DFT results

With PBEsol, we obtain for bismuthinite (bismuth(III) sulfide) (Pnma, no. 62) a volume of 24.3 Å³/atom. In experiments on it, the volume is 25.11 Å³/atom (diffraction).